Calculations on rhombohedral HfO3Zn (R-3, rhombohedral) with DD-RSH-CAM yield a calculated lowest direct bandgap of 7.260 eV. With r2SCAN+D3(BJ), we obtain for tetragonal AlAu2GaSe4 (I-42m, tetragonal) a volume per atom of 24.2 Å³/atom. With HSE, we obtain for rhombohedral AsOYZn (R-3m, rhombohedral) a calculated band-gap energy of 1.44 eV. Experimentally, AsOYZn (P4/nmm) has a band gap of 1.9 eV (optical). With r2SCAN+SOC, we obtain for trigonal Mg2Se5TeZn4 (P3m1, trigonal) a me* of 0.15 m_0. Calculations on tetragonal Be2Ta3 (P4/mbm, tetragonal) (in the Ta3B2 lattice) with GGA-PBEsol yield a calculated band-gap energy of 0.00 eV. When unstrained Be2Ta3 (tetragonal, P4/mbm) is measured, the band gap is 0 eV (a metal, no gap). With MACE-MPA-0 (machine-learned potential), we obtain for tetragonal AuFeI4 (I-4, tetragonal) (in the AgFeI4 lattice) a minimum optical phonon frequency ω_min at the Γ point (imaginary modes negative) of 10.64 cm-1. With HISS+SOC, we obtain for monoclinic BrClHNa (Cm, monoclinic) ((100) plane strained biaxially by +0.75%) a calculated band-gap energy of 6.20 eV. With HSE, we obtain for B2 LiPd ((111) plane strained biaxially by +1%) a DOS near EF (about ±0.2 eV) of 0.164 states/eV per atom, a mean Fermi speed of 13.83 10⁵ m/s, a strain energy per atom of 0.941 meV atom⁻¹ and a mean in-plane stress σ∥ (positive = tensile) of 1.266 GPa. With GGA-PBEsol, we obtain for Ta2AsP (Pmc21) a minimum optical phonon frequency ω_min at the Γ point (imaginary modes negative) of 100.5 cm-1, an EPC constant λ of 0.245 and an electronic mean free path at T = 300 K of 7.698 nm. Calculations on orthorhombic BaCaMgTe3 (Cmcm, orthorhombic) ((100) plane strained biaxially by +3%) with GGA-PBEsol yield a strain energy per atom of 7.710 meV atom⁻¹ and a mean in-plane stress σ∥ (positive = tensile) of 1.177 GPa. Calculations on hexagonal Hf2N2Se (P6_3/mmc, hexagonal) with LMBJ yield a harmonic average of the effective mass of holes over crystal directions of 0.470 m_0. Calculations on monoclinic Hg2S3Zn (Cc, monoclinic) with HSE yield a calculated band-gap energy of 1.17 eV. With PBEsol+DMFT, we obtain for tetragonal CaNiPtSi2 (I-4m2, tetragonal) a largest paramagnetic-state d-shell local moment at long times of 0.086 Bohr magnetons, a largest instantaneous d-shell magnetic moment of 0.979 Bohr magnetons and a quasi-particle mass in units of the bare band mass of 1.130. Calculations on monoclinic La3NOS2 (C2/m, monoclinic) with MS-PBEl yield a calculated lowest direct bandgap of 2.282 eV. Calculations on trigonal Se4Sn2Te2Zr (P3m1, trigonal) with r2SCAN+D3(BJ) yield a volume per atom of 27.9 Å³/atom. With PET-OMAD-S (machine-learned potential), we obtain for Ir3Si2 (P-3m1) a volume per atom of 14.0 Å³/atom. Calculations on tetragonal Ba2Lu2O5 (P4/mmm, tetragonal) ((001) plane strained biaxially by -3%) with HSE yield a calculated lowest direct bandgap of 3.432 eV. Calculations on rhombohedral Pd6SeTe3 (R3, rhombohedral) with PET-OMat-S (machine-learned potential) yield a transverse elastic wave velocity in the polycrystal of 1.748 km/s and an elastic-constant Debye temperature TD of 211.3 K. Calculations on orthorhombic BeTa (Cmcm, orthorhombic) with SCAN yield a ΔEf of -0.14 eV/atom. With r²SCAN, we obtain for cristobalite-type NOP (I2_12_12_1, orthorhombic) ((010) plane strained biaxially by -1%) an a of 4.396 Å, a unit-cell edge length b of 4.772 Å, a lattice constant c of 6.945 Å, a density of 2.780 g/cm3, a mean nearest-neighbour distance of 1.568 Å and a shortest O–neighbor distance in the first coordination shell of 1.588 Å. Calculations on K2CrO2 (P-3m1) with r²SCAN yield a calculated band-gap energy of 0.00 eV. With PET-OMAD-S (machine-learned potential), we obtain for Y4S5Te (C2/m) a bulk elastic modulus of 42 GPa. Calculations on tetragonal LaRu2Sn2Y (P4mm, tetragonal) with GGA-PBEsol yield a (ρλ)_ab of 18.83 10⁻¹⁶ Ω m², a ρ0λ along c of 27.87 10⁻¹⁶ Ω m², a Voigt-Reuss-Hill Poisson ratio ν_VRH of 0.318, a longitudinal wave velocity of the polycrystalline aggregate of 3.987 km/s, a transverse elastic wave velocity in the polycrystal of 2.058 km/s and an elastic-constant Debye temperature TD of 240.1 K. With MACE-MPA-0+D3(BJ) (machine-learned potential), we obtain for monoclinic N4Sc2SnZn (Pm, monoclinic) a ΔEf of -0.91 eV/atom.